DFT results

Within r2SCAN, Bi2FeO6 [P321] is found to have a cell volume per atom of 13.0 Å3/atom.

B2C2Mg [Pnnm] was studied in HSE06, where its cell volume per atom equals 9.2 Å3/atom.

Within r2SCAN, Ga3NiSc [Pnma] is found to have a cell volume per atom of 15.8 Å3/atom.

Within r2SCAN, Ca2Ge3O8 [C2/m] is found to have a cell volume per atom of 11.7 Å3/atom.

Within r2SCAN, Zr4N3 [C2/m] is found to have a cell volume per atom of 13.9 Å3/atom.

K2MgZrMo4O16 [C2/m] was studied in r2SCAN+rVV10, where its cell volume per atom equals 16.8 Å3/atom.

PtTiZn2 [F-43m] was studied in r2SCAN, where its cell volume per atom equals 14.6 Å3/atom.

Within r2SCAN, CaPPt [Pmc21] is found to have a cell volume per atom of 19.7 Å3/atom.

Within PBE0, sphalerite zinc telluride is found to have a cell volume per atom of 29.0 Å3/atom. In experiments on ZnTe (F-43m), the volume is 28.22 Å³/atom (diffraction).

HO8Se2TlU [P21/c] was studied in r2SCAN, where its cell volume per atom equals 16.6 Å3/atom.

Within r2SCAN+U, CeK2MnO4 [P2/c] is found to have a cell volume per atom of 15.4 Å3/atom.

Within r2SCAN, F7V2 [Pbcn] is found to have a cell volume per atom of 12.6 Å3/atom.

Within r2SCAN, LiLuTe2 [P3m1] is found to have a cell volume per atom of 30.4 Å3/atom.

CHf3Sn [Cmcm] was studied in r2SCAN, where its cell volume per atom equals 18.2 Å3/atom.

Within r2SCAN+rVV10, Cu2Ga2SSe3 [C2] is found to have a cell volume per atom of 20.7 Å3/atom.

F2O9Pb2Ti4 [C2/m] was studied in r2SCAN+U, where its cell volume per atom equals 12.5 Å3/atom.

Within r2SCAN, Sc2AlSi2 [P4/mbm] is found to have a cell volume per atom of 17.3 Å3/atom.

GeO8Ti3 [I-42m] was studied in HSE06, where its cell volume per atom equals 9.5 Å3/atom.

Within r2SCAN+rVV10, calcium orthoplumbate [Pbam] is found to have a cell volume per atom of 13.7 Å3/atom. Experimentally, Ca2PbO4 (Pbam) has a volume of 13.73 Å³/atom (diffraction).

C49 titanium digermanide was studied in r2SCAN, where its cell volume per atom equals 16.1 Å3/atom. Measurements on TiGe2 (Fddd) find a volume of 15.97 Å³/atom (diffraction).

Within r2SCAN+rVV10, BaPd2Sn [Pmmn] is found to have a cell volume per atom of 25.4 Å3/atom.

Zr2Ga [I4/mcm] was studied in r2SCAN, where its cell volume per atom equals 20.4 Å3/atom. Measurements on Zr2Ga (I4/mcm) find a volume of 20.39 Å³/atom (diffraction).

Within r2SCAN, IrSbSm [Pnma] is found to have a cell volume per atom of 21.9 Å3/atom.

Within HSE06, Cu3Se2TaTe2 [Cmm2] is found to have a cell volume per atom of 25.6 Å3/atom.